Calculated properties

hexagonal NbMn2 (space group #194) | optB88-vdW | lattice constant a 4.799 Å | length of lattice vector c 7.906 Å; vs lab value: a = 4.87, c = 7.97 Å (C14)
α-BaZn2As2 (space group #62) | DFT-r2SCAN | lattice constant a 10.032 Å | lattice parameter b 4.246 Å | length of lattice vector c 10.874 Å; vs lab value: a = 10.01, b = 4.246, c = 10.91 Å (diffraction, on the paper's own axes)
Na2CdGe2S6 (space group Cc) | LAK | lattice constant a 7.314 Å | lattice parameter b 12.757 Å | length of lattice vector c 11.756 Å | β angle 97.91 °
AlB2-type manganese diboride | AM05 | lattice constant a 2.985 Å | length of lattice vector c 2.864 Å; vs lab value: a = 3.008 Å (C32)
monoclinic In6S7 (hexaindium heptasulfide) (space group #11) | DFT-PBEsol | lattice constant a 9.054 Å | lattice parameter b 3.875 Å | length of lattice vector c 17.086 Å | β angle 101.76 °; vs lab value: a = 9.088 Å (on the paper's own axes)
rock-salt vanadium nitride (space group #225) | BEEF-vdW | lattice constant a 4.136 Å; vs lab value: a = 4.132 Å
9R-BaRuO3 (space group R-3m) | optB88-vdW | lattice constant a 5.759 Å | length of lattice vector c 21.756 Å; vs lab value: a = 5.748, c = 21.578 Å (9-layer polytype, synchrotron X-ray powder diffraction)
tetragonal RbPb2Br5 (space group #140) | BEEF-vdW | lattice constant a 8.680 Å | length of lattice vector c 15.276 Å; vs lab value: a = 8.43, c = 14.5 Å (K3_4)
alpha-SnSe (space group Pnma) | vdW-DF3-opt2 | lattice constant a 11.596 Å | lattice parameter b 4.188 Å | length of lattice vector c 4.453 Å; vs lab value: a = 11.48 Å (orthorhombic Pnma, Pnma setting, powder X-ray diffraction, on the paper's own axes)
alunite (KAl3(SO4)2(OH)6) | DFT-PBE | lattice constant a 7.074 Å | length of lattice vector c 17.734 Å; vs lab value: a = 6.982, c = 17.32 Å (alunite)
trirutile-type magnesium tantalate | RPBE | lattice constant a 4.815 Å | length of lattice vector c 9.306 Å; vs lab value: a = 4.713, c = 9.187 Å (trirutile)
trigonal EuZn2P2 (space group #164) | BEEF-vdW | lattice constant a 4.108 Å | length of lattice vector c 6.963 Å; vs lab value: a = 4.087, c = 7.007 Å (300 K, powder XRD)
Ni31Si12 (space group P321) | HSEsol | lattice constant a 6.518 Å | length of lattice vector c 12.086 Å; vs lab value: a = 6.671, c = 12.288 Å (hexagonal, X-ray diffraction)
bütschliite K2Ca(CO3)2 | optB86b-vdW | lattice constant a 5.398 Å | length of lattice vector c 17.803 Å; vs lab value: a = 5.38, c = 18.12 Å (bütschliite)
chalcopyrite AgInS2 (space group I-42d) | optB86b-vdW | lattice constant a 5.885 Å | length of lattice vector c 11.342 Å; vs lab value: a = 5.828, c = 11.19 Å (chalcopyrite, L.T., 298 K)
Mn5Si3-type Zr5Si3 (space group #193) | r2SCAN-L | lattice constant a 7.986 Å | length of lattice vector c 5.572 Å; vs lab value: a = 7.87, c = 5.547 Å (impurity-stabilised (C, N, B or O))